Simulation summary

Within LAK, TiTa2NbC4 in Cmmm (remark: doubtful: it includes the strain energy of another functional's geometry) is found to have an energy of formation of -0.74 eV per atom.
Within PBE+D3(BJ), Hf2N2ClBr in R3m is found to have a lattice constant a of 3.582 Å, a lattice constant c of 28.38 Å, a density of 7.903 g/cm³, a mean distance to the nearest neighbour of 2.343 Å and a mean spacing of the layers of 9.460 Å.
Within LDA, CoNiAlAs in Pmc21 is found to have a lowest optical phonon at the zone centre (negative if imaginary) of 121.8 cm⁻¹.
Within r²SCAN, In3GaSb3N in Pm (remark: doubtful: it includes the strain energy of another functional's geometry) is found to have an energy of mixing from In3GaN4 and In3GaSb4 in the Pm structure of 183.7 meV/atom.
The (11-20) surface of BeGeAs2 in R3m (5.7 Å film) was studied in RPBE, where its surface energy equals 0.68 J/m².
WMoGe2Si2 in Amm2 was studied in MACE-MPA-0 (machine-learned potential), where its shear modulus (Hill average) equals 153.8 GPa, its Young's modulus (Hill average) equals 369.3 GPa and its Poisson's ratio (Hill average) equals 0.201.
Ga3PAsSb in Imm2 was studied in MACE-MPA-0 (machine-learned potential), where its energy of formation equals -0.28 eV per atom.
The (11-20) surface of GdEuO2 in R3m (5.7 Å film) was studied in GGA-PBE, where its surface energy equals 0.54 J/m².
copper indium oxide in R3m was studied in GGA-PBE, where its volume equals 14.3 Å³ per atom. Measurements on CuInO2 (R-3m) find a volume of 13.60 Å³/atom (diffraction).
Within PET-OMAD-S (machine-learned potential), the (11-20) surface of LuScPt2Bi2 in R3m (7.0 Å film) is found to have a surface energy of 1.10 J/m².
A 2D form of romarchite (stannous oxide) (1 layer) was studied in rVV10 (remark: doubtful: it includes the strain energy of another functional's geometry), where its energy of formation equals -1.34 eV per atom.
Within GLLB-SC, Cs2InAlBr4Cl2 in I4/mmm is found to have a computed band gap of 3.51 eV.